Simulation summary

r2SCAN meta-GGA run on (0001)-oriented hexagonal germanium dioxide surface, t_film = 7.6 Å finished: E_vac − E_CBM = 5.2 eV
PBE+D3(BJ) run on Sb4Se3Te3 [Pm], sheet, 1 layer (remark: doubtful) finished: E_vac − E_CBM = 4.2 eV
HSE06 hybrid DFT run on (110)-oriented tetragonal ordered Sc0.5In0.5N surface [P4/mmm, no. 123], t_film = 4.5 Å finished: E_vac − E_CBM = 3.2 eV
HSEsol run on (11-20)-oriented wurtzite indium nitride surface, t_film = 3.6 Å finished: E_vac − E_CBM = 4.3 eV [measured: InN (P63mc): electron affinity 5.8 eV (approximate value)]
GGA-PBE run on (11-20)-oriented CuPt-ordered Al0.5Ga0.5As surface, t_film = 10.0 Å finished: E_vac − E_CBM = 4.4 eV
PBE0@PBE run on rhombohedral ordered GaSe0.5S0.5 [R3m, no. 160], nanosheet, 3-layer slab (remark: doubtful) finished: E_vac − E_CBM = 3.1 eV
GGA-PBE run on Ge2NPO [Cc], (010) surface, 12.4 Å film finished: E_vac − E_CBM = 4.3 eV
GGA-PBEsol run on (110)-oriented orthorhombic AlGaInPSb2 surface [C222_1, no. 20], t_film = 5.7 Å finished: E_vac − E_CBM = 3.8 eV
GGA-PBEsol run on příbramite (copper antimony diselenide) [Pnma, no. 62], (010) face, t_film = 6.1 Å finished: E_vac − E_CBM = 4.1 eV [measured: CuSbSe2 (Pnma): electron affinity 3.84 eV (hydrazine solution-processed film, from valence band edge plus gap)]
HSE06@PBE run on orthorhombic tantalum pentoxide (Ta2O5) [Pmmn, no. 59], (010) face, t_film = 13.0 Å finished: E_vac − E_CBM = 3.9 eV [measured: Ta2O5 (phase not stated): electron affinity 3.3 eV]
DFT-LDA run on (11-20)-oriented α-silver gallium oxide surface [R-3m, no. 166], t_film = 7.5 Å finished: E_vac − E_CBM = 5.0 eV
GGA-PBE run on (110)-oriented rocksalt lead telluride surface, t_film = 11.6 Å finished: E_vac − E_CBM = 4.2 eV [measured: PbTe (Fm-3m): electron affinity 4.6 eV (photoemission)]
PBE+D3 run on (0001)-oriented β-germanium nitride surface, t_film = 4.7 Å finished: E_vac − E_CBM = 5.6 eV
HSE06@PBE run on monoclinic Bi5SbTe9 [Cm, no. 8], nanosheet, 2-layer slab finished: E_vac − E_CBM = 4.2 eV
DFT-LDA run on rock-salt MgS [Fm-3m], (001) surface, 15.5 Å film finished: E_vac − E_CBM = 3.2 eV
PBE+D4 run on LiAgF2 [P63/mmc], (11-20) surface, 5.9 Å film finished: E_vac − E_CBM = 4.4 eV
PBE+D3(BJ) run on monoclinic aluminum chloride (AlCl3) [C2/m, no. 12], nanosheet, 1 monolayer finished: E_vac − E_CBM = 2.4 eV
HSE06@PBE run on (110)-oriented chalcopyrite silver gallium selenide surface [I-42d, no. 122], t_film = 4.3 Å finished: E_vac − E_CBM = 3.6 eV
DFT-LDA run on (010)-oriented titanium dioxide-II surface [Pbcn, no. 60], t_film = 8.1 Å finished: E_vac − E_CBM = 4.9 eV [measured: TiO2 (rutile, P42/mnm): electron affinity 4 eV (single crystal, vacuum-reduced n-type, derived using Au work function 4.9 eV, Au Schottky barrier height)]
r2SCAN+D3(BJ) run on Sb2Te3 [Pnma], sheet, 1 layer finished: E_vac − E_CBM = 4.0 eV
optB86b-vdW run on HfS3 [P21/m], sheet, 2 layers finished: E_vac − E_CBM = 5.0 eV
GGA-PBEsol run on tetragonal bismuth oxyselenide (Bi2O2Se) [I4/mmm, no. 139], (101) face, t_film = 11.1 Å finished: E_vac − E_CBM = 3.3 eV
HSE06@PBE run on (110)-oriented tetragonal ordered Cd0.5Zn0.5Te surface [I-42d, no. 122], t_film = 11.1 Å finished: E_vac − E_CBM = 3.4 eV
GGA-PBEsol run on (100)-oriented tetragonal AsIn3Sb2 surface [I-4m2, no. 119], t_film = 4.5 Å finished: E_vac − E_CBM = 4.0 eV
HSE06 hybrid DFT run on rock-salt CsCl [Fm-3m], (110) surface, 12.2 Å film finished: E_vac − E_CBM = 1.1 eV
rSCAN run on rubidium bromide (RbBr), (001)-oriented slab, film thickness ~10 Å finished: E_vac − E_CBM = 1.2 eV
GGA-PBE run on (11-20)-oriented rhombohedral GeSSnTe surface [R3m, no. 160], t_film = 6.2 Å finished: E_vac − E_CBM = 4.0 eV
HSE06@PBE run on hexagonal barium chloride (BaCl2) [P-62m, no. 189], (10-10) face, t_film = 20.8 Å finished: E_vac − E_CBM = 1.9 eV
HSE06+D3(BJ)-ATM run on (11-20)-oriented rhombohedral ordered Ga0.25In0.75As surface [R3m, no. 160], t_film = 6.5 Å finished: E_vac − E_CBM = 4.3 eV
revPBE+D3(BJ) run on (001)-oriented rocksalt cesium bromide surface [Fm-3m, no. 225], t_film = 14.4 Å finished: E_vac − E_CBM = 1.1 eV
PBE+rVV10L run on alpha-germanium selenide, nanosheet, 3-layer slab finished: E_vac − E_CBM = 3.6 eV [measured: GeSe (Pnma): electron affinity 4.27 eV (ionisation energy less the band gap)]
HSE06@PBE run on (11-20)-oriented rhombohedral ordered Cd0.5Zn0.5Se surface [R3m, no. 160], t_film = 4.2 Å finished: E_vac − E_CBM = 3.5 eV